Q: What does PBE give for Mg₁₀GeBi (C2) (+1.6% biaxial strain in the (001) plane)?
A: The mean atomic volume is 23.2 Å³/atom.

Task: estimate the SCAN result for zinc-blende GaP (F4̄3m).
Answer: mean atomic volume 20.5 Å³/atom
In the lab, GaP (F-43m) shows a volume of 20.24 Å³/atom (diffraction).

Q: What does r2SCAN+D3(BJ) give for Li2CuBi (Fm-3m) (at 8 GPa)?
A: The mean density of states in a window of roughly ±0.2 eV centred on EF is 0.282 states/eV per atom and the mean Fermi velocity ⟨vF⟩ is 7.878 10⁵ m/s.

Q: What does rSCAN give for LiFeNb₂O₆ (Pmm2) (at 8 GPa)?
A: The magnetic moment per atom is 0.31 μB/atom.

Q: What does PW91 give for FeCu (R3̄m)?
A: The mean density of states in a window of roughly ±0.2 eV centred on EF is 0.885 states/eV per atom, the mean Fermi velocity ⟨vF⟩ is 3.698 10⁵ m/s, the spin polarization near the Fermi level is -40.35 % and the largest single-site spin moment (m_max) is 2.297 Bohr magnetons.
Experimentally, Fe0.5Cu0.5 (alloy, Fm-3m) has an ordered moment of 2.35 μB (for Fe, low-temperature saturation magnetization).

Task: estimate the mBJ result for ZrO₂ (I4₁/amd) (on the lattice of TiO2).
Answer: calculated band gap 5.14 eV
In experiments on unstrained ZrO2 (phase not stated), the band gap is 5.8 eV (indirect).

Q: What does PET-MAD-S 1.6 (machine-learned potential) give for bcc Rb?
A: The mean atomic volume is 93.7 Å³/atom.
Experimentally, it has a volume of 88.37 Å³/atom (77 K, diffraction).

Task: estimate the optB88-vdW result for NbCo (P6̄m2).
Answer: mean density of states in a window of roughly ±0.2 eV centred on EF 1.332 states/eV per atom, mean Fermi velocity ⟨vF⟩ 3.218 10⁵ m/s, spin polarization near the Fermi level -6.12 % and largest single-site spin moment (m_max) 0.528 Bohr magnetons

Task: estimate the r²SCAN result for Ti₃CrCN₃ (Cm) (-2% uniaxial strain along [001]).
Answer: magnetic moment per atom 0.21 μB/atom

Q: What does vdW-DF-cx give for ordered GaP₀.₂₅As₀.₅Sb₀.₂₅ (R3m)?
A: The mean atomic volume is 24.4 Å³/atom.

Q: What does vdW-DF-C09 give for HgZn₂O₃ (R3) (+1.2% biaxial strain in the (0001) plane)?
A: The mean atomic volume is 13.6 Å³/atom.

Task: estimate the revPBE result for Y2Al3BN6 (P3m1).
Answer: calculated smallest direct gap 2.161 eV

Task: estimate the SevenNet-0+D3(BJ) (machine-learned potential) result for ordered Ta₀.₅Nb₀.₅P (Imm2).
Answer: mean atomic volume 15.6 Å³/atom

Task: estimate the PBEsol result for NaKGeF₆ (F4̄3m).
Answer: electron band mass 0.66 m0

Q: What does PBE give for corundum-type In₂O₃?
A: The mean atomic volume is 13.2 Å³/atom.
Measurements on it find a volume of 12.61 Å³/atom (diffraction).

Q: What does PET-OMat-S (machine-learned potential) give for delafossite AgInO2 (R-3m)?
A: The mean atomic volume is 15.4 Å³/atom.
When AgInO2 (R-3m) is measured, the volume is 14.63 Å³/atom (diffraction).

Task: estimate the MACE-MPA-0 (machine-learned potential) result for LiPdSi₂ (Cmcm) (remark: doubtful: it relaxed to a cell whose proportions differ from the given one's by over 8%).
Answer: lowest optical-branch frequency at the BZ center (negative for an imaginary mode) 61.59 cm^-1

Q: What does PBEsol give for Hf₈Al₂C₃N₃ (P3m1)?
A: The mean density of states in a window of roughly ±0.4 eV centred on EF is 0.318 states/eV per atom.

Q: What does PBE give for NbTaCSi (P4/mmm)?
A: The lattice constant a is 3.435 Å, the lattice parameter c is 4.815 Å, the crystal density is 9.175 g/cm3 and the mean NN distance is 2.408 Å.

Q: What does LDA give for Sc₂InN₃ (P3̄m1)?
A: The C33 is 403.2 GPa, the C44 is 111.8 GPa, the VRH Poisson's ratio is 0.243, the aggregate compressional wave velocity VP is 8.107 km/s, the transverse sound velocity vt of the polycrystalline aggregate is 4.723 km/s and the elastic Debye temperature θD is 692.8 K.

Q: What does PBEsol give for Fe₂Ni₅ (C2/m) (+1.5% biaxial strain in the (001) plane)?
A: The magnetic moment per atom is 1.18 μB/atom.

Q: What does MACE-MPA-0 (machine-learned potential) give for Ru₂CoNi (P3m1)?
A: The bulk modulus is 229 GPa.

Task: estimate the LDA result for SnGeSe4 (P2/m) (+3% biaxial strain in the (100) plane, other dimensions held) (remark: doubtful).
Answer: mean density of states in a window of roughly ±0.2 eV centred on EF 0.200 states/eV per atom and strain energy 18.75 meV atom⁻¹

Task: estimate the LAK result for CrN (P6̄m2) (+1.12% shear strain between [1-100] and [11-20]).
Answer: mean density of states in a window of roughly ±0.2 eV centred on EF 0.735 states/eV per atom, mean Fermi velocity ⟨vF⟩ 3.226 10⁵ m/s, strain energy 0.824 meV atom⁻¹ and shearing stress 2.858 GPa

Task: estimate the PBE result for GeSiN₂O (Cm).
Answer: lowest optical-branch frequency at the BZ center (negative for an imaginary mode) 203.1 cm^-1

Task: estimate the HSE06@PBE result for ordered Mg₀.₅Zn₀.₅Se (P6₃mc) (+3.6% biaxial strain in the (0001) plane).
Answer: calculated band gap 2.04 eV

Q: What does r²SCAN give for HfTa₃C₄ (Pm3̄m) (at 7.5 GPa)?
A: The mean atomic volume is 11.2 Å³/atom.

Q: What does SCAN give for HfCrCN (R3m)?
A: The magnetic moment per atom is 0.69 μB/atom.

Q: What does PBEsol give for Cd₂PdIn (F4̄3m)?
A: The mean atomic volume is 18.8 Å³/atom.

Task: estimate the PBEsol result for Mo₃Ni (Pm3̄m) (on the lattice of Fe3Ni).
Answer: mean NN distance 2.461 Å and average distance from the Mo site to its 12 nearest neighbors 2.461 Å

Q: What does PBEsol give for BaSrHfSnO₆ (P4/nmm)?
A: The crystal density is 7.376 g/cm3, the mean NN distance is 2.221 Å, the lattice constant a is 5.830 Å and the lattice parameter c is 8.187 Å.

Task: estimate the PBE+D3(BJ) result for TaSnS₄ (P2/m).
Answer: mean atomic volume 21.3 Å³/atom